DFT results

Crystal  Symmetry  System  lab value  Method  Remark  Result
francium copper silver oxide (Fr<sub>2</sub>CuAgO<sub>4</sub>)  Amm2  -  -  AM05+U  -  volume 24.2 Å³/atom
LiAlCl<sub>4</sub> (lithium aluminium chloride)  I-4  -  LiAlCl4 (P21/c): volume = 24.63 Å³/atom (diffraction)  SG4  -  volume 30.5 Å³/atom
tantalum nickel boride (TaNiB<sub>4</sub>)  Cmmm  -  -  DFT-r2SCAN  -  density of states within about 0.4 eV of the Fermi level 0.330 states/eV per atom
Ti<sub>3</sub>VC<sub>2</sub>N<sub>2</sub>  Cmmm  -  -  DFT-r2SCAN  -  phonon-limited resistivity at 300 K 28.2 μΩ cm
GaB<sub>2</sub>NAs<sub>2</sub>  P3m1  P = 3 GPa  -  DFT-PBEsol  -  lowest optical phonon at the zone centre (negative if imaginary) 103.7 cm⁻¹
AlGa<sub>3</sub>N<sub>2</sub>AsSb  Pmm2  -  -  SCAN  doubtful: it includes the strain energy of another functional's geometry  energy of mixing from Al4N2AsSb and Ga4N2AsSb in the Pmm2 structure 43.27 meV/atom
Cd<sub>2</sub>Mg<sub>3</sub>S<sub>2</sub>Te<sub>3</sub>  R3m  -  -  DFT-PBEsol  -  formation energy -0.75 eV/atom
monoclinic zinc tungsten oxide  -  uniaxial [010] strain of -2%  ZnWO4 (P2/c): a = 4.689 Å (single crystal, 293 K, single-crystal X-ray diffraction, on the paper's own axes); unstrained ZnWO4 (sanmartinite, P2/c): density = 7.872 g/cm³ (X-ray density)  DFT-HSE06  -  lattice constant a 4.724 Å; lattice constant b 5.635 Å; lattice constant c 4.936 Å; density 7.916 g/cm³; mean distance to the nearest neighbour 1.862 Å; shortest distance from O to its first shell of neighbours 1.778 Å